Q: What does B3LYP give for KTaO3 (Pm-3m)?
A: The elastic tensor component C33 is 436 GPa, the elastic tensor component C44 is 107 GPa and the elastic tensor component C66 is 107 GPa.
In experiments on KTaO3 (Pm-3m), the C44 is 109 GPa (at room temperature).

Q: What does B3LYP give for BiBa6B3S12 (P2_1/c) (remark: it relaxed far from the starting structure)?
A: The unit-cell edge length a is 13.307 Å, the b is 21.542 Å, the cell length c is 8.765 Å and the unit cell parameter beta is 102.55 deg.

Q: What does vdW-DF2 give for cuprostibite (dicopper antimonide)?
A: The formation energy is 0.13 eV/atom.
Experiment gives it a formation enthalpy of -11.7 kJ/mol (298 K).

Task: estimate the rVV10 result for Co2Sc (Fd-3m).
Answer: average volume per atom 13.7 Å³/atom
In the lab, it shows a volume of 13.63 Å³/atom (diffraction).

Task: estimate the MS2 result for titanium dibromide (P-3m1).
Answer: spin moment at the Ti site 1.56 μB

Task: estimate the r2SCAN+D4 result for Sr2InNbO6 (P21/c).
Answer: unit-cell edge length a 5.724 Å, b 5.757 Å, cell length c 9.926 Å and unit cell parameter beta 125.30 deg
Measurements on it find a = 5.735, b = 5.742 Å (neutron powder diffraction, on the paper's own axes).

Q: What does DFT-r2SCAN give for rutile magnesium fluoride?
A: The highest Γ-point phonon frequency including LO-TO splitting is 623 cm-1.

Q: What does PBE+U give for FeV2O4 (Fd-3m)?
A: The bulk modulus is 162 GPa.

Q: What does DFT-HSE06 give for Ba(N3)2 (P21/m) (remark: of the electrons alone, at long wavelengths)?
A: The optical index n is 1.68 and the birefringence Δn is 0.307.

Q: What does LAK give for Pb3BiP3O12 (Cc) (with r2SCAN cell and atomic positions)?
A: The computed smallest direct band-gap energy Eg,dir is 4.45 eV.

Q: What does BEEF-vdW give for palladium ditelluride (P-3m1)?
A: The unit-cell edge length a is 4.138 Å and the cell length c is 5.295 Å.
Measurements on PdTe2 (P-3m1) find a = 4.037, c = 5.126 Å (Cd(OH)2 type, 293 K, X-ray powder diffraction).

Q: What does RPBE give for zinc selenite (Pbca) (remark: it relaxed far from the starting structure)?
A: The formation energy is -0.95 eV/atom.
When ZnSeO3 (phase not stated) is measured, the formation enthalpy is -155.9 kcal/mol (298 K).